Simulation summary

Formula & Space group & Case & experiment & Functional & Remark & Result \\
\hline
W$_{3}$V$_{2}$Ta$_{2}$ & No. 166 & - & - & r2SCAN & - & density 15.38 g/cm³; mean distance to the nearest neighbour 2.680 Å; lattice constant a 4.464 Å; lattice constant c 19.05 Å; mean distance from the Ta site to its 14 nearest neighbours 2.915 Å \\
In$_{2}$LiSbTe$_{2}$ & No. 119 & - & - & PBEsol & - & electron effective mass 0.06 electron masses \\
BeS & P-3m1 & on the lattice of BeSe & - & optB86b-vdW & without LO-TO splitting & highest zone-center phonon 505 cm⁻¹ \\
ScPt5P & P4/mmm & - & - & OFR2 & - & formation energy -0.86 eV per atom \\
CdCuAgSc & No. 216 & - & - & SevenNet-l3i5 (machine-learned potential) & - & volume 18.0 Å³ per atom \\
AlGaInN$_{3}$ & No. 25 & - & - & PET-OMat-S (machine-learned potential) & - & bulk modulus 155 GPa \\
V$_{2}$CGe & No. 12 & - & - & r2SCAN & - & volume 12.0 Å³ per atom \\
tetragonal SiS$_{2}$ & - & +0.8% equibiaxial strain in (001) & unstrained SiS2 (I-42d): volume 21.34 Å³/atom (diffraction) & MS-PBEl & - & volume 23.7 Å³ per atom \\
CuNi$_{2}$PdSc$_{4}$ & No. 166 & - & - & HSE06 & - & elastic constant C33 170.4 GPa; elastic constant C44 51.58 GPa; Poisson's ratio (Hill average) 0.308; longitudinal speed of sound in a polycrystal 5.434 km/s; transverse speed of sound in a polycrystal 2.865 km/s; elastic Debye temperature 373.2 K \\
AlBP$_{2}$ & No. 160 & at p = 6 GPa & - & HSE06 & - & theoretical smallest direct gap 2.513 eV \\
NbAgO$_{3}$ & No. 99 & - & NbAgO3 (Pbcm): band gap 2.8 eV (polycrystal, UV-vis absorption) & M06-SX & - & theoretical smallest direct gap 3.846 eV; median energy of the optical transitions 8.248 eV \\
CdHgZn2S4 & Amm2 & - & - & HSE06 & - & theoretical band gap 1.97 eV \\